Simulation summary

Calculations on Si₂O₃Cl₂ (P321) with HSE06 yield a calculated VBM–CBM gap of 7.23 eV.

Calculations on Sr₇Cu₄S₄(0001) surface (P3̄m1) with PBE yield a surface energy σ of 0.25 J m⁻².

Calculations on wolframite InTaO4 (P2/c) with r2SCAN+rVV10 yield a D_calc of 8.30 g/cm3, a formation energy ΔEcp relative to the most competing phases of -62 meV per atom and an atomization energy per atom of 6.41 eV per atom.

Calculations on BaIrBe₂ (R3̄m) with r²SCAN yield a formation energy of -0.29 eV per atom.

With RPBE, we obtain for LaNiGa(101) surface (Pnma) an adsorption energy of intact N₂ (RPBE) of -0.43 eV.

With VASP (PBE), we obtain for Cl/Si(111) at −1.5% strain an energy of grafting of -0.556 eV per site, an ionization potential of 5.56 eV and an electron affinity (EA) of 5.12 eV.

Calculations on Sr₃H₂(BH₄)₂F₂ (P1̄) with r2SCANh yield a total magnetic moment per atom of 0.00 Bohr magnetons per atom.

Calculations on TaS₂Br₂(001) surface (P1̄) with band alignment in G0W0 (on r2SCAN's bands) yield a G0W0 ionization potential of 6.29 eV and an EA (G0W0, most stable surface) of 3.44 eV.

Calculations on K₂Cd₂O₃ (P2₁/c) with r²SCAN yield an atomic volume of 18.2 Å³ per atom. When K2Cd2O3 (P21/c) is measured, the volume is 18.24 Å³/atom (diffraction).

With HSE (33% exact exchange) with charged-cell correction, we obtain for Li-doped ZnO (10^15 cm⁻³) grown at 1050 °C with an anion share of 0.87 a thermal ionisation energy of the acceptor of 0.499 eV.

Calculations on copper barium tin selenide (Ama2) with HSE06 yield a calculated minimum direct energy gap of 1.53 eV. Experiment gives it a band gap of 1.8 eV.

Calculations on YBiO₂Cl₂(001) surface (Imma) with HSE06, with the vacuum from r2SCAN+rVV10 yield an IP_HSE06 of 7.94 eV and a HSE06 electron affinity of 3.04 eV.

With r²SCAN, we obtain for In₃I₂Br (Cmcm) an atomic volume of 36.3 Å³ per atom.

Calculations on the (10-2) surface of PbGe3Se4 (Pm) with r2SCAN+rVV10 yield a semi-local DFT electron affinity (EA) of 4.25 eV and an ionization energy (IE) calculated with a semilocal XC functional of 5.14 eV.

Calculations on TlPd₂Se₃(0001) surface (R3̄m) with r2SCAN+rVV10 yield a surface energy σ of 0.24 J m⁻².

With r²SCAN, we obtain for Rb₂SrBr₄ (C2) a formation energy of -2.17 eV per atom.